Computed values

We ran DFT-PBE on ZrNb$_2$V$_3$N$_6$ (P3m1) (+2% strain along [0001], no Poisson relaxation) and found that its computed band gap is 0.00 eV.
When MoCoCu$_2$ (Amm2) (uniaxial strain ∥ [100]: +1%) is calculated with DFT-PBE, the net magnetic moment is 0.11 μB per atom.
Experiment gives KYS2 (R-3m) at ambient pressure a volume of 25.54 Å³/atom (293 K, diffraction). When KYS$_2$ (R-3m) (at p = 1 GPa) is calculated with RPBE, the volume is 26.6 Å³ per atom.
When Ga$_3$Al$_2$InSb$_6$ (Cm) is calculated with DFT-PBEsol, the lattice constant a is 6.216 Å, the lattice constant b is 16.79 Å, the lattice constant c is 6.204 Å, the density is 6.529 g/cm³, the mean distance to the nearest neighbour is 2.823 Å and the β of the conventional cell is 119.4 °.
We ran DFT-PBE on BaAl$_2$HfO$_6$ (P4/mmm) and found that its mean electron effective mass is 0.56 electron masses.
When NaTl-type LiZn is calculated with DFT-PBEsol, the density of states within about 0.2 eV of the Fermi level is 0.304 states/eV per atom, the mean Fermi velocity is 10.15 10⁵ m/s, the shear modulus (Hill average) is 30.32 GPa, the Young's modulus (Hill average) is 75.32 GPa, the elastic constant C11 is 66.25 GPa and the elastic constant C12 is 39.85 GPa.
When Hf$_4$AgZnAl$_6$ (C2/m) is calculated with MACE-MPA-0 (machine-learned potential), the formation energy is -0.40 eV per atom.
When rock-salt AlN (ε$_{biax}$ = +1.6% in the (111) plane) is calculated with PBE+D2, the lowest optical phonon at the zone centre (negative if imaginary) is 420.9 cm⁻¹.
When La$_2$YLuO$_6$ (P2$_1$/c) (ε$_{biax}$ = +2% in the (001) plane) is calculated with DFT-PBE, the lattice constant a is 5.979 Å, the lattice constant b is 6.180 Å, the lattice constant c is 10.26 Å, the density is 6.883 g/cm³, the mean distance to the nearest neighbour is 2.267 Å and the shortest distance from O to its first shell of neighbours is 2.219 Å.
We ran HSE03 on PbGeTi$_2$O$_6$ (I4mm) (ε$_{biax}$ = -3% in the (001) plane) and found that its computed band gap is 2.83 eV.
When Co$_3$NiSi$_4$ (R3) (ε$_{biax}$ = -3% in the (0001) plane) is calculated with DFT-PBE, the density of states within about 0.2 eV of the Fermi level is 0.403 states/eV per atom.
When TiVN$_2$ (Pmm2) (biaxially strained by +2% in the (010) plane, cell otherwise fixed) is calculated with DFT-r2SCAN, the density of states within about 0.2 eV of the Fermi level is 0.788 states/eV per atom, the mean Fermi velocity is 2.057 10⁵ m/s and the mean in-plane stress, positive in tension is 14.77 GPa.